## anatase TiO2 (space group I41/amd), +1.6% uniaxial strain along [001]
PET-OMAD-S (machine-learned potential) results
cell volume per atom: 11.4 Å3/atom
lab value: unstrained TiO2 (I41/amd): volume 11.17 Å³/atom (diffraction)

## TaHf2W3 (space group P4/mmm)
DFT-LDA results
cell volume per atom: 17.0 Å3/atom

## PNO (space group P3_2)
r2SCAN+D4 results
cell volume per atom: 11.0 Å3/atom

## purple plague (AuAl2) (space group Fm-3m)
rMS-RPBEl results
cell volume per atom: 18.3 Å3/atom
lab value: volume 18.00 Å³/atom (diffraction)